[r2SCAN meta-GGA] sodium molybdenum oxide Na2MoO4 [No. 148]: energy of formation = -2.19 eV/atom; vs measured: Na2MoO4 (Fd-3m): formation enthalpy -364 kcal/mol (298 K)
[r2SCAN meta-GGA] KBiO3 [Fd-3m]: volume = 16.6 Å³/atom
[r2SCAN meta-GGA] Cu2HgSnSe2S2 [No. 5]: volume = 22.9 Å³/atom
[the study of a defect (r²SCAN, against HSE06's band edges)] Be13C5N2 [No. 5], hydrogen in an interstitial position (H(i)): defect's formation energy in mid-gap, under the growth that favours it = 1.65 eV
[the study of a defect (r²SCAN, against HSE06's band edges, with one trapped carrier's self-interaction removed)] indium gallium oxide In2Ga4O9 [No. 165], gallium-site zinc (Zn(Ga)): defect's formation energy in mid-gap, under the growth that favours it = 1.31 eV
[DFT (PBEsol)] PdPtCdSn [Cmcm], (131) surface: surface energy = 1.01 J/m2
[DFT (PBEsol)] La3Co4Si2B2Br [No. 38]: shear modulus = 40 GPa, Young's modulus = 105 GPa
[DFT (PBEsol)] hafnium vanadium telluride Hf4VTe4 [No. 87]: bulk modulus = 80 GPa
[r²SCAN+rVV10] ScInSe2 [R3m]: volume = 25.1 Å³/atom
[HSE06 hybrid DFT] LiZn3S3Cl [No. 31]: calculated least direct gap = 3.69 eV
[r2SCAN meta-GGA] Co2Si3P [Pn-3m]: net moment = 0.00 μB/atom
[r²SCAN+rVV10] Cs2TlBiSe3 [P213]: energy of formation = -0.91 eV/atom
[r²SCAN+rVV10] KNaZn2H2Te2 [No. 11]: bulk modulus = 16 GPa
[r2SCAN meta-GGA] Ti4Co2Au2Zn intermetallic [No. 139]: largest atomic moment = 1.62 μB, magnetisation = 0.00 T, size of the spin polarisation at Fermi level = 0.00 %, lead of parallel spins over the best other order = -30 meV per magnetic atom
[r2SCAN meta-GGA] WC [Pm-3m], (211) surface: surface energy = 0.85 J/m2; vs measured: WC (P-6m2): mean surface energy 2.8 J/m²
[r²SCAN+U] low-temperature V3O5: largest atomic moment = 1.53 μB, magnetisation = 0.71 T, lead of parallel spins over the best other order = 9 meV per magnetic atom; vs measured: ordered moment 1.28 μB (for V, 1.5 K, neutron powder diffraction)
[r2SCAN meta-GGA] calcium protactinium hafnium oxide CaPa2HfO8 [No. 111]: net moment = 0.00 μB/atom
[r2SCAN meta-GGA] ZrVGe [P4/nmm]: shear modulus = 82 GPa, Young's modulus = 206 GPa
[r2SCAN meta-GGA] titanium oxide Ti6O7 [No. 225]: shear modulus = 116 GPa, Young's modulus = 300 GPa
[HSE06 hybrid DFT] calcium zinc oxide Ca4ZnO5 [No. 79]: energy of formation = -2.64 eV/atom
[r2SCAN meta-GGA] Hf6MnRu5 intermetallic [No. 71]: volume = 16.7 Å³/atom
[rev-vdW-DF2] PtBr2F2 [No. 65]: density = 6.80 g/cm³, energy above competing phases = -41 meV/atom
[r2SCAN meta-GGA] ThSn2O4 [I4/mmm]: bulk modulus = 51 GPa
[the study of a defect in HSE06 (with r²SCAN's lattice and size correction)] copper gold aluminum oxide Cu3AuAl4O8 [No. 166], oxygen-site nitrogen (N(O)): defect's acceptor level by HSE06, above the valence-band top = 0.41 eV, defect's deepest level by HSE06, from the nearer band edge = 0.41 eV